Calculations on Fe3Co4Ni2Si3 (No. 164) (ε_biax = +2% in the (0001) plane) with PBE yield a DOS near EF (about ±0.4 eV) of 0.857 states/eV per atom, a near-EF spin polarization of -50.36 %, a maximum spin magnetic moment on a single atom of 2.805 Bohr magnetons, a total energy per atom referenced to zero strain of 7.641 meV per atom and a ⟨σ∥⟩ (tension positive) of 5.996 GPa.

With MEAM (force field), we obtain for MnCo (No. 187) (+3% uniaxial deformation along [0001]) an average volume per atom of 12 Å3/atom.

With PBEsol, we obtain for Mn4InAlB4 (Cmmm) (+1.5% shear strain between [001] and [100]) a total magnetic moment per atom of 0.1 μB per atom.

Calculations on hcp silver with r2SCAN yield an average volume per atom of 17 Å3/atom. Measurements on Ag (P63/mmc) find a volume of 17.81 Å³/atom (diffraction).

With PBE+D3, we obtain for Al5C3N (P63/mmc) (+2% uniaxial strain along [0001], other dimensions held) an electron effective mass m* of 0.35 m0.

With CHGNet 0.3.0 (machine-learned potential), we obtain for AuAg (P4/mmm) an average volume per atom of 18 Å3/atom.

With PBE, we obtain for ordered InTe0.5S0.5 (No. 31) a cell length a of 4.251 Å, a unit cell dimension b of 5.269 Å, a unit-cell parameter c of 11.10 Å, a mass density of 5.198 g/cm^3 and a mean NN distance of 2.646 Å.

With PBE, we obtain for germanium dioxide (GeO2) (No. 46) (remark: doubtful: it includes the strain energy of another functional's geometry) an E_f of -1.5 eV per atom. Experiment gives GeO2 (phase not stated) a formation enthalpy of -551 kJ/mol (298 K).

With PW91, we obtain for titanium disilicide (TiSi2) (No. 225) (remark: doubtful: it includes the strain energy of another functional's geometry) a ΔE relative to Fddd of 684.0 meV per atom.

With HSE06, we obtain for sodium tantalate (NaTaO3) (No. 161) a calculated energy band gap of 4.2 eV. As measured, NaTaO3 (orthorhombic perovskite, Pnma) has a band gap of 4.0 eV.

With PET-OMat-S (machine-learned potential), we obtain for MoWAl (No. 107) an elastic stiffness c44 of 83.26 GPa, a Voigt-Reuss-Hill Poisson ratio ν_VRH of 0.316, a polycrystalline P-wave velocity of 5.245 km/s, a shear sound speed (polycrystalline) of 2.722 km/s and a θD^el of 362.2 K.

With PBEsol, we obtain for Ba2InPO6 (No. 123) (remark: without LO-TO splitting) an ω_max(Γ) of 1028 1/cm.

With PBE, we obtain for a sheet of CoCl2 a valence band maximum below the vacuum level of 6.3 eV.

Calculations on VTiCN (No. 123) (+1% uniaxial deformation along [001]) with PW91 yield a DOS near EF (about ±0.2 eV) of 0.545 states/eV per atom and an average Fermi velocity of 4.809 10⁵ m/s.

With GW (G0W0@PBE), we obtain for strontium titanate (SrTiO3) (No. 99) a calculated minimum direct energy gap of 3.767 eV. As measured, SrTiO3 (cubic perovskite, Pm-3m) has a smallest direct gap of 3.77 eV (single crystal, 300 K, spectroscopic ellipsometry).

Calculations on MoSTe (No. 160) with r²SCAN+rVV10 (remark: doubtful: it includes the strain energy of another functional's geometry) yield an E_f of -0.6 eV per atom.